DFT results

Compound; Symmetry; System; Theory; Calculated band gap [eV]; experiment
GeO4Zr; Pmn21; -; HSE06@PBE; 5.76; -
GaAlSb2; R3m; (11-20) surface, 4.3 Å film; DFT-PBE; 1.23; -
Cl2HfN2Ti; Pmm2; -; rev-vdW-DF2; 1.01; -
CuLaSb2 (100); P4/nmm; 6.6 Å thick film; DFT-PBE; 0.00; bulk CuLaSb2 (P4/nmm): band gap 0 eV (a metal, no gap)